Calculated properties

VRh2Ga [I4/mmm], (100) surface, 3.9 Å film
functional: r2SCAN
electron work function: 4.57 eV

SnC$_2$N$_2$S$_2$ [P$\bar{1}$, triclinic], chlorine atom occupying a sulfur lattice site (ClS) (site 1 of 2), 1-in-8 replacement
functional: DD-RSH-CAM
remark: doubtful
calculated largest energy gap near the Fermi level: 2.652 eV
observed: undoped SnC2N2S2 (P-1): optical gap 3.37 eV (powder, diffuse reflectance)